First-principles data

Formula  Space group  System  Method  Remark  Result  experimental value
SrCaPb  Pnma  -  PET-OMat-S (machine-learned potential)  -  volume per atom 36.4 Å³ per atom  volume 35.84 Å³/atom (diffraction)
ordered K0.5Li0.5NbS3  R3, No. 146  +2% (10-10) biaxial strain  DFT-r2SCAN  -  directional harmonic mean hole mass ⟨1/m_h*⟩⁻¹ 0.815 m₀; strain energy 3.019 meV per atom; mean in-plane stress (negative in compression) 0.966 GPa  -
NbTaCu2Al4  C2  -  DFT-HSE06  -  theoretical band-gap energy 0.00 eV  -
Ba2CdO3  I4/mmm, No. 139  cell parameters taken from Sr2CdO3  DFT (LDA)  doubtful  average electron effective mass 0.55 m₀  -
Sc2Bi2Sb2Te9  Cm, No. 8  -  PET-MAD-S 1.6+D3(BJ) (machine-learned potential)  -  volume per atom 32.7 Å³ per atom  -
ordered Cd0.5Zn0.5GeO2  Imm2, No. 44  -  rev-vdW-DF2  -  theoretical E_g (direct) 1.258 eV  -
ScGaO3  R-3  on the lattice of ScAlO3  DFT-PBEsol  -  theoretical E_g (direct) 4.824 eV  -
Mn2IrRh2PtAl2  I-4, No. 82  -  SevenNet-l3i5 (machine-learned potential)  -  B_0 191 GPa  -